Simulation summary

LDA run on InGaN2 (space group P3m1) finished: lowest optical phonon at the zone centre (negative if imaginary) = 105.9 cm⁻¹
PBEsol run on Si₃C₅, two-dimensional crystal, -1.6% in-plane biaxial strain (remark: doubtful) finished: electron affinity = 4.4 eV
PET-OMat-S (machine-learned potential) run on Ag₃Sn (space group #139) finished: volume = 19 Å³/atom; vs experimental value: Ag3Sn (Pmmn): volume 18.49 Å³/atom (diffraction)
PBE run on L10 PtPd (space group #123), (001) plane strained biaxially by -1.5%, remaining dimensions unchanged finished: density of states within about 0.2 eV of the Fermi level = 1.719 states/eV per atom
PBE0 run on InGaPAs (space group #156) finished: computed band gap = 1.2 eV
GFN1-xTB (tight binding) run on wurtzite InAs (space group P63mc), +1% biaxial strain in the (0001) plane finished: lowest optical phonon at the zone centre (negative if imaginary) = 17.39 cm⁻¹
PBEsol run on CdMnSe₂ (space group #8) finished: mean electron mass = 0.15 m_e
GFN1-xTB (tight binding) run on bct Sn (space group I4/mmm), started as I4/mmm (remark: doubtful: it relaxed to a cell whose proportions differ from the given one's by over 8%) finished: volume = 20 Å³/atom; vs experimental value: volume 29.51 Å³/atom (diffraction)